## rock-salt HgTe (space group Fm-3m)
DFT (LDA) results
volume: 26.7 Å³ per atom
lab value: HgTe (F-43m): volume = 34.01 Å³/atom (diffraction)

## MnCoPtNi (space group Pmmm), +3% biaxial strain in the (001) plane
SevenNet-0 (machine-learned potential) results
volume: 12.9 Å³ per atom

## AlPtMo3Nb3 (space group Pmm2, orthorhombic)
DFT (PBEsol) results
volume: 15.9 Å³ per atom

## NiCoSrBaO5 (space group Pmmm, orthorhombic)
PBE+U results
volume: 13.0 Å³ per atom